Calculated properties

DD-RSH-CAM with spin-orbit coupling predicts that cubic zirconium pyrovanadate (No. 205) has a calculated band gap of 5.94 eV. Experimentally, it has an optical gap of 2.05 eV (ceramic, 298 K, UV-vis absorption).
HSE predicts that Ba3CdTi4O12 (No. 229) has a calculated band gap of 3.31 eV.
HSE gives AgGaSi2As4 (No. 82) a calculated band gap of 0.89 eV.
r²SCAN gives ZnAl4ON4 (R3m) a calculated band gap of 3.37 eV.
HSE gives Ag4MgBeSi2Se8 (No. 81) a calculated band gap of 2.26 eV.
r²SCAN predicts that antimony arsenide (No. 198) has a calculated band gap of 0.90 eV. Experimentally, SbAs (R3m) has a band gap of 0 eV (metallic, no gap).
HSE06+D3 gives titanium(II) chloride (No. 194) a calculated band gap of 1.52 eV.
an optimally tuned hybrid with spin-orbit coupling predicts that CdIn3AsSe4 (No. 1) has a calculated band gap of 1.73 eV.
r²SCAN predicts that indium mononitride (No. 61) has a calculated band gap of 0.15 eV. Experiment gives InN (wurtzite, P63mc) a band gap of 0.7 eV (298 K, approximate).
r²SCAN predicts that AuIn2 (R-3m) has a calculated band gap of 0.00 eV. In the lab, AuIn2 (Fm-3m) shows a band gap of 0 eV (a metal, no gap).
r²SCAN gives HfZr7N8 (No. 225) a calculated band gap of 0.00 eV.
r2SCANh gives ScGaO3 (No. 148) a calculated band gap of 5.90 eV.
HSE predicts that Cs8AuTl6In5 (No. 15) has a calculated band gap of 0.79 eV.
r²SCAN gives Mn11Ge9N20 (No. 82) a calculated band gap of 0.42 eV.
HSE predicts that CsBa2GaTe4 (No. 62) has a calculated band gap of 2.56 eV.
HSE predicts that vanadium tetraphosphide (No. 15) has a calculated band gap of 1.03 eV.